Pb2TeS (P4/mmm) by LDA (remark: without LO-TO splitting) => top zone-centre optical mode 95 cm⁻¹
GeSi5C6 (P3m1), +1.5% [11-20] uniaxial strain by GLLB-SC => hole effective mass (harmonic mean over directions) 0.685 m₀
Th2Sn (I4/mcm), at the lattice parameters of Th2Ge by PBEsol (remark: without LO-TO splitting) => top zone-centre optical mode 202 cm⁻¹
RhNi (R-3m) by PBE => calculated E_gap 0.00 eV
YAgS2O8 (Amm2) by LDA => density 4.491 g/cm^3, avg. NN distance r_NN 1.602 Å, a 6.754 Å, lattice constant b 6.843 Å, unit-cell parameter c 6.222 Å, ⟨d_NN⟩ (Ag site, 2-fold coordination) 2.242 Å
Ga7AlAs8 (P-4m2) by PBEsol (remark: without LO-TO splitting) => top zone-centre optical mode 380 cm⁻¹
CsRbCa2I6 (P4/mmm) by PBEsol => shear modulus (VRH average) 8.45 GPa, polycrystalline Young's modulus (Hill) 21.78 GPa, elastic stiffness coefficient c11 38.35 GPa, elastic stiffness coefficient c12 6.58 GPa, elastic stiffness coefficient c13 6.49 GPa
Pb3Ti2SnO9 (Cm), +0.75% (001) biaxial strain by PBE => longest center-to-vertex distance in the O coordination polyhedron 2.080 Å, out-of-plane strain ε_⊥ for the (001) orientation -0.419 %
PbSiO3 (lead(II) metasilicate) (Pm-3m), [001]–[110] shear strain: +4.5% by PBEsol => energy difference ΔE with respect to the unstrained lattice 13.13 meV per atom, σ_shear 9.214 GPa
Ge2CO6 (C222), under an applied pressure of 2.5 GPa by PBE => effective mass of electrons 0.48 m₀
rutile-type chromium(IV) oxide, +1% [001] uniaxial strain by PBEsol => cell volume per atom 9.3 Å^3/atom; vs observed: unstrained CrO2 (P42/mnm): volume = 9.50 Å³/atom (diffraction)
BiSbS3 (C2) by PBEsol => a 9.909 Å, lattice constant b 7.445 Å, unit-cell parameter c 6.905 Å, density 5.821 g/cm^3, avg. NN distance r_NN 2.564 Å, conventional-cell β 107.0 deg
Sr2Bi2O4BrCl (Amm2), -0.75% (001) biaxial strain by PBEsol => calculated minimum direct energy gap 3.310 eV
TiTa6 (R-3) by EAM (force field) => shear modulus (VRH average) 62.57 GPa, polycrystalline Young's modulus (Hill) 167.6 GPa, elastic stiffness coefficient c11 269.0 GPa, elastic stiffness coefficient c12 130.6 GPa, elastic stiffness coefficient c13 118.5 GPa, elastic stiffness coefficient c33 286.8 GPa
MgAl4GeN6 (Cm) by PET-OMAD-S (machine-learned potential) => E_f -1.20 eV/atom
MgVPBr (P4/mmm) by PBE => E_f -0.32 eV/atom